When Co4MgGe (P-6m2) (pressurized to 5 GPa) is calculated with GGA-PBE, the lattice constant a is 4.093 Å, the lattice constant c is 4.856 Å, the density is 7.840 g/cm³, the mean distance to the nearest neighbour is 2.378 Å, the shortest distance from Ge to its first shell of neighbours is 2.363 Å and the longest distance from Ge to its first shell of neighbours is 2.652 Å. We ran r²SCAN on TaNbSi4 (P2) and found that its lattice constant a is 4.789 Å, its lattice constant b is 8.291 Å, its lattice constant c is 6.565 Å, its density is 7.380 g/cm³, its mean distance to the nearest neighbour is 2.569 Å and its β of the conventional cell is 90.00 °. When a two-dimensional (2D) nanosheet of GeBi2Te4 is calculated with GGA-PBEsol, the lattice constant a is 4.289 Å, the mean distance to the nearest neighbour is 3.005 Å and the height between the outermost atoms is 10.95 Å. When YScTa2O8 (P2) ([100] axis strained uniaxially by +0.75%) is calculated with DFT-LDA, the lattice constant a is 5.001 Å, the lattice constant b is 5.429 Å, the lattice constant c is 5.119 Å, the density is 7.481 g/cm³, the mean distance to the nearest neighbour is 1.954 Å and the shortest distance from Y to its first shell of neighbours is 2.192 Å. When Fe7Ni (Im-3m) ((111)-plane biaxial strain: -0.8%) is calculated with GGA-PBE, the lattice constant a is 5.697 Å, the density is 8.076 g/cm³, the mean distance to the nearest neighbour is 2.460 Å, the shortest distance from Fe to its first shell of neighbours is 2.460 Å, the longest distance from Fe to its first shell of neighbours is 2.488 Å and the strain normal to the (111) plane is 0.452 %. When NbAlB4 (Pmmm) ((100)-plane biaxial strain: +2.4%) is calculated with GGA-PBE, the lattice constant a is 3.017 Å, the lattice constant b is 3.390 Å, the lattice constant c is 5.410 Å, the density is 4.895 g/cm³, the mean distance to the nearest neighbour is 1.986 Å and the shortest distance from B to its first shell of neighbours is 1.758 Å. We ran GGA-PBEsol on MgZn3O4 (P3m1) ((0001)-plane biaxial strain: -1.2%) and found that its lattice constant a is 3.212 Å, its lattice constant c is 20.98 Å, its density is 5.037 g/cm³, its mean distance to the nearest neighbour is 1.964 Å, its shortest distance from O to its first shell of neighbours is 1.951 Å and its longest distance from O to its first shell of neighbours is 1.977 Å. We ran GGA-PBEsol on AgCu4In (P-6m2) and found that its lattice constant a is 4.333 Å, its lattice constant c is 5.185 Å, its density is 9.392 g/cm³ and its mean distance to the nearest neighbour is 2.519 Å. When MgCoO2 (Cm) ((100)-plane biaxial strain: +1%) is calculated with GGA-PBE, the lattice constant a is 5.595 Å, the lattice constant b is 3.307 Å, the lattice constant c is 5.206 Å, the density is 3.973 g/cm³, the mean distance to the nearest neighbour is 1.960 Å and the shortest distance from Co to its first shell of neighbours is 1.953 Å. In the lab, unstrained ZnIn2Te4 (I-4) shows a = 6.11, c = 12.22 Å. In the lab, unstrained ZnIn2Te4 (thiogallate, I-4) shows a density of 5.82 g/cm³. When ZnIn2Te4 (I-4) ((001)-plane biaxial strain: -0.8%) is calculated with GGA-PBE, the lattice constant a is 6.199 Å, the lattice constant c is 12.71 Å, the density is 5.476 g/cm³, the mean distance to the nearest neighbour is 2.737 Å, the shortest distance from Te to its first shell of neighbours is 2.693 Å and the longest distance from Te to its first shell of neighbours is 2.851 Å. When W3Ag2 (Fmmm) (+1.2% biaxial strain in the (100) plane) is calculated with GGA-PBEsol, the lattice constant a is 3.124 Å, the lattice constant b is 4.496 Å, the lattice constant c is 23.12 Å, the density is 15.69 g/cm³, the mean distance to the nearest neighbour is 2.717 Å and the shortest distance from Ag to its first shell of neighbours is 2.738 Å. We ran GGA-PBEsol on AgCuIn2S4 (I-4) and found that its lattice constant a is 5.613 Å, its lattice constant c is 11.29 Å, its density is 4.941 g/cm³ and its mean distance to the nearest neighbour is 2.360 Å. We ran PBE+D3(BJ) on Nb2W2S7Se (P3m1) ([1-100] axis strained uniaxially by -3%) and found that its lattice constant a is 3.171 Å, its lattice constant c is 24.26 Å, its density is 6.606 g/cm³, its mean distance to the nearest neighbour is 2.423 Å, its shortest distance from Se to its first shell of neighbours is 2.556 Å and its longest distance from Se to its first shell of neighbours is 2.575 Å. When LaScAl2O6 (P4/mmm) (pressurized to 15 GPa) is calculated with GGA-PBE, the lattice constant a is 3.652 Å, the lattice constant c is 7.285 Å, the density is 5.706 g/cm³, the mean distance to the nearest neighbour is 1.958 Å, the shortest distance from Sc to its first shell of neighbours is 2.520 Å and the longest distance from Sc to its first shell of neighbours is 2.582 Å. When Pb5Ge2Si5 (P3m1) (pressurized to 4 GPa) is calculated with DFT-LDA, the lattice constant a is 3.721 Å, the lattice constant c is 24.39 Å, the density is 7.501 g/cm³, the mean distance to the nearest neighbour is 2.519 Å, the shortest distance from Pb to its first shell of neighbours is 2.613 Å and the longest distance from Pb to its first shell of neighbours is 3.222 Å. We ran GGA-PBE on Hf3GeO8 (P-43m) ((111)-plane biaxial strain: +1%) and found that its lattice constant a is 5.077 Å, its density is 9.345 g/cm³, its mean distance to the nearest neighbour is 1.971 Å, its shortest distance from Hf to its first shell of neighbours is 2.083 Å, its longest distance from Hf to its first shell of neighbours is 2.372 Å and its strain normal to the (111) plane is -1.057 %. When unstrained Ta2O5 (phase not stated) is measured, the density is 8.24 g/cm³. We ran GGA-PBE on Ta2O5 (Pmm2) ((100)-plane biaxial strain: +2%) and found that its lattice constant a is 3.853 Å, its lattice constant b is 7.565 Å, its lattice constant c is 6.356 Å, its density is 7.923 g/cm³, its mean distance to the nearest neighbour is 1.950 Å and its shortest distance from O to its first shell of neighbours is 1.919 Å. We ran GGA-PBE on a two-dimensional (2D) nanosheet of Zn2NBr and found that its lattice constant a is 3.534 Å, its mean distance to the nearest neighbour is 2.107 Å, its height between the outermost atoms is 3.670 Å, its shortest distance from Zn to its first shell of neighbours is 1.905 Å and its longest distance from Zn to its first shell of neighbours is 2.051 Å. In experiments on TiSi2 (Fddd), a = 4.8, b = 8.268, c = 8.552 Å (diffraction, on the paper's own axes). In experiments on unstrained TiSi2 (Fddd), the density is 4.13 g/cm³ (pycnometry). When C54 TiSi2 (Fddd) (+1% uniaxial strain along [010]) is calculated with GGA-PBEsol, the lattice constant a is 4.764 Å, the lattice constant b is 8.274 Å, the lattice constant c is 8.505 Å, the density is 4.122 g/cm³, the mean distance to the nearest neighbour is 2.526 Å and the shortest distance from Si to its first shell of neighbours is 2.520 Å. We ran rev-vdW-DF2 on WTaSTe3 (P3m1) (pressurized to 6 GPa) and found that its lattice constant a is 3.373 Å, its lattice constant c is 13.12 Å, its density is 10.01 g/cm³, its mean distance to the nearest neighbour is 2.648 Å, its shortest distance from S to its first shell of neighbours is 2.431 Å and its longest distance from S to its first shell of neighbours is 2.431 Å. We ran PBE+U on Li3IrMn2O6 (C2/m) and found that its lattice constant a is 5.380 Å, its lattice constant b is 8.936 Å, its lattice constant c is 5.274 Å and its β of the conventional cell is 111.9 °. We ran GGA-PBE on GeSi3 (Pm) ((001)-plane biaxial strain: -1.5%) and found that its lattice constant a is 6.679 Å, its lattice constant b is 3.865 Å, its lattice constant c is 9.655 Å, its density is 3.136 g/cm³, its mean distance to the nearest neighbour is 2.362 Å and its shortest distance from Ge to its first shell of neighbours is 2.388 Å. We ran r²SCAN on Ag2LiScCl6 (Fm-3m) (pressurized to 3 GPa) and found that its lattice constant a is 9.493 Å, its density is 3.730 g/cm³, its mean distance to the nearest neighbour is 2.547 Å, its shortest distance from Sc to its first shell of neighbours is 2.411 Å, its longest distance from Sc to its first shell of neighbours is 2.411 Å and its change in volume is -6.836 %. We ran GGA-PBEsol on NaScF4 (Cmmm) (pressurized to 1 GPa) and found that its lattice constant a is 6.964 Å, its lattice constant b is 7.167 Å, its lattice constant c is 3.259 Å, its density is 2.939 g/cm³, its mean distance to the nearest neighbour is 2.040 Å and its mean distance from the Na site to its 6 nearest neighbours is 2.257 Å. When Ge2SeTe (P3m1) ([11-20] axis strained uniaxially by +1.5%) is calculated with GGA-PBEsol, the lattice constant a is 4.046 Å, the lattice constant c is 20.15 Å, the density is 6.081 g/cm³, the mean distance to the nearest neighbour is 2.729 Å, the shortest distance from Te to its first shell of neighbours is 2.798 Å and the longest distance from Te to its first shell of neighbours is 3.113 Å. When La2Co2AlAs (P4mm) ((001)-plane biaxial strain: +1.5%) is calculated with GGA-PBE, the lattice constant a is 4.277 Å, the lattice constant c is 6.999 Å, the density is 6.452 g/cm³, the mean distance to the nearest neighbour is 2.644 Å, the shortest distance from As to its first shell of neighbours is 2.453 Å and the longest distance from As to its first shell of neighbours is 2.453 Å. We ran PBE+D3(BJ) on W3MoS8 (P-6m2) ((0001)-plane biaxial strain: -1.5%) and found that its lattice constant a is 3.104 Å, its lattice constant c is 24.34 Å, its density is 7.387 g/cm³, its mean distance to the nearest neighbour is 2.396 Å, its shortest distance from W to its first shell of neighbours is 2.398 Å and its longest distance from W to its first shell of neighbours is 2.398 Å. When BaMoO3 (perovskite type, Pm-3m) at ambient pressure is measured, a = 4.04 Å and the density is 7.079 g/cm³ (X-ray cell volume). When cubic BaMoO3 (pressurized to 10 GPa) is calculated with GGA-PBE, the lattice constant a is 3.992 Å, the density is 7.340 g/cm³, the mean distance to the nearest neighbour is 2.162 Å, the shortest distance from Mo to its first shell of neighbours is 1.996 Å, the longest distance from Mo to its first shell of neighbours is 1.996 Å and the change in volume is -4.911 %. We ran GGA-PBE on Fe2Co2PtNi (P4mm) and found that its lattice constant a is 2.869 Å, its lattice constant c is 8.843 Å, its density is 11.02 g/cm³, its mean distance to the nearest neighbour is 2.457 Å, its shortest distance from Fe to its first shell of neighbours is 2.401 Å and its longest distance from Fe to its first shell of neighbours is 2.487 Å. When Sr3NiO4F (I4/mcm) is calculated with PBE+U, the lattice constant a is 6.831 Å and the lattice constant c is 11.43 Å. When Cs2PbZnBr6 (Pmm2) is calculated with DFT-LDA, the lattice constant a is 5.668 Å, the lattice constant b is 10.06 Å, the lattice constant c is 5.898 Å, the density is 5.024 g/cm³ and the mean distance to the nearest neighbour is 2.813 Å. Measurements on unstrained SiC (2H wurtzite, P63mc) find a density of 3.2 g/cm³ (single crystal, X-ray density, X-ray diffraction). Measurements on unstrained SiC (α, wurtzite, P63mc) find a = 3.081, c = 5.039 Å. We ran GGA-PBE on wurtzite SiC ([1-100] axis strained uniaxially by -1%) and found that its lattice constant a is 3.070 Å, its lattice constant c is 5.078 Å, its density is 3.193 g/cm³, its mean distance to the nearest neighbour is 1.883 Å, its shortest distance from Si to its first shell of neighbours is 1.883 Å and its longest distance from Si to its first shell of neighbours is 1.906 Å.